RhCoAl$_2$ (P4/mmm, No. 123)
functional: DFT-LDA
average DOS within approximately ±0.2 eV of the Fermi level: 0.389 states/eV per atom
average v$_F$: 3.699 10⁵ m/s

InAlNSb (P3m1)
functional: GGA-PBE
average DOS within approximately ±0.2 eV of the Fermi level: 0.223 states/eV per atom

tetragonal BaTiO$_3$, biaxial ε$_∥$ = +0.75%, (100) plane
functional: GW (G₀W₀@PBE)
calculated band gap E$_g$: 3.3 eV
lab value: unstrained BaTiO3 (perovskite, P4mm): band gap 3.3 eV (approximate)

ordered NiAs$_{0.5}$Sb$_{0.5}$ (P-6m2, No. 187), under an applied pressure of 4 GPa
functional: SCAN
average DOS within approximately ±0.2 eV of the Fermi level: 0.413 states/eV per atom
average v$_F$: 6.771 10⁵ m/s

ordered Ba$_{0.5}$Sr$_{0.5}$Bi$_3$ (P4/mmm, No. 123), ε_[100] = -3%, uniaxial
functional: MS2
average DOS within approximately ±0.2 eV of the Fermi level: 0.535 states/eV per atom

ordered Ge$_{0.25}$Si$_{0.75}$ (P3m1, No. 156), biaxial ε$_∥$ = -2.4%, (0001) plane
functional: GGA-PBE
remark: without LO-TO splitting
maximum zone-center phonon frequency (no LO-TO splitting): 509 1/cm
lab value: Ge0.25Si0.75 (diamond-type random alloy, Fd-3m): highest zone-centre phonon 502 cm⁻¹ (film, 300 K, Raman scattering)

Ni$_5$Cu$_3$Sn$_4$ (P3m1, No. 156)
functional: SevenNet-0 (machine-learned potential)
remark: doubtful: it relaxed to a cell whose proportions differ from the given one's by over 8%
cell volume per atom: 15 A^3/atom

ordered CuCl$_{0.5}$Br$_{0.5}$ (P3m1, No. 156), biaxial ε$_∥$ = +1.6%, (0001) plane
functional: PET-MAD-S 1.6 (machine-learned potential)
energy difference ΔE with respect to the unstrained lattice: 2.521 meV per atom
avg. in-plane stress (+ = tension): 1.203 GPa

Hf3ZrO8 (P-42m), -3.6% biaxial strain in the (001) plane
functional: DFT-LDA
remark: without LO-TO splitting
maximum zone-center phonon frequency (no LO-TO splitting): 790 1/cm

ordered CuIn$_{0.5}$Ga$_{0.5}$O$_2$ (P-3m1, No. 164), under an applied pressure of 3 GPa
functional: GGA-PBEsol
a: 3.107 Å
cell length c: 11.52 Å
ρ$_{calc}$: 6.474 g cm⁻³
avg. NN distance r$_{NN}$: 1.890 Å

Ga$_2$Ta$_3$ (P4/mbm, No. 127), same cell size and shape as Be$_2$Ta$_3$
functional: GGA-PBEsol
avg. NN distance r$_{NN}$: 2.409 Å
mean distance between the Ga site and its first-shell neighbors: 2.287 Å

TaNbV2O10 (P4), +2.25% shear strain between [100] and [001]
functional: GGA-PBEsol
remark: doubtful
CBM effective mass: 0.94 m_e

GaBP$_2$ (P-4m2, No. 115), same cell size and shape as InBP$_2$
functional: GGA-PBE
calculated minimum direct band gap: 1.042 eV

Pb$_2$AlTaO$_6$ (Fm-3m, No. 225)
functional: MACE-MPA-0 (machine-learned potential)
E$_f$: -2.4 eV/atom

NbMoTe4, sheet
functional: GGA-PBE
average DOS within approximately ±0.2 eV of the Fermi level: 0.737 states/eV per atom

GePdO$_2$ (Imma, No. 74)
functional: AM05
average DOS within approximately ±0.4 eV of the Fermi level: 0.186 states/eV per atom